Calculated properties

According to MS-B86bl, Zr6CAs (space group R-3) has a volume of 20 Å³ per atom.
According to r²SCAN-L, K2BaIrO5 (space group Immm) (at 2 GPa) has a volume of 16 Å³ per atom.
At the rigid-ion Morse (force field) level, the zinc manganese oxide Zn2MnO3 (space group P-3m1) shows a volume of 10 Å³ per atom.
According to DFT (PBEsol), CoNiSi2 (space group Pmc21) (-1% biaxial strain in the (001) plane) has a volume of 11 Å³ per atom.
At the vdW-DF-C09 level, chalcopyrite-type zinc tin antimonide (uniaxially strained by -1.5% along [100]) shows a volume of 32 Å³ per atom.
At the WC level, RbIn3I4 (space group Cmmm) shows a volume of 42 Å³ per atom.
According to hybrid DFT (HSE06), Ti15Cd6Bi2As (space group Fmmm) has a volume of 18 Å³ per atom.
According to DFT (PBEsol), the tantalum chromium tungsten nitride Ta4CrW3N4 (space group I4mm) has a volume of 12 Å³ per atom.
According to DFT (LDA), Sc4GaSeS2 (space group P2/m) has a volume of 18 Å³ per atom.
According to DFT (PBEsol), the osmium gold silicide Os2Au5Si (space group Pbam) has a volume of 16 Å³ per atom.
According to r²SCAN+D3(BJ), TaS2 (space group Fmm2) has a volume of 20 Å³ per atom. Experiment gives TaS2 (P63/mmc) a volume of 19.18 Å³/atom (diffraction).
At the DFT (PBEsol) level, the hafnium tin oxide HfSn3O8 (space group Cmmm) (biaxial ε∥ = -0.75%, (100) plane) shows a volume of 12 Å³ per atom.